Compound	Space group	System	Functional	Volume per atom [Å³ per atom]	measured
GaAl6Sb3As4	No. 12	-	PET-OMat-S (machine-learned potential)	21	-
Ag2ZnSiO4	Pc	+3% biaxial strain in the (001) plane	PET-MAD-S 1.6 (machine-learned potential)	13	unstrained Ag2ZnSiO4 (Pc): volume = 12.98 Å³/atom (diffraction)
InAl2P3	No. 119	(001) biaxial strain, ε = -1%	GFN1-xTB (tight binding)	23	-
AlBAs2	No. 115	(001) biaxial strain, ε = -1.5%	PBEsol+D3(BJ)	17	-